First-principles data

Sr₄N₂HCl (R-3m) was studied in hybrid DFT (HSE06), where its calculated band gap equals 2.89 eV.
C₈H₆BrN₃O₂ (P-1) (pressure: 2 GPa) was studied in rVV10, where its mean atomic volume equals 9.7 Å³/atom. Measurements on C8H6BrN3O2 (P-1) at ambient pressure find a volume of 11.27 Å³/atom (298 K, diffraction).